Computed values

BiKSe₂ (P4/mbm, no. 127)
functional: AM05
theoretical band gap: 0.00 eV
observed: BiKSe2 (R-3m): optical gap = 1.09 eV (at room temperature, by diffuse reflectance, on a powder)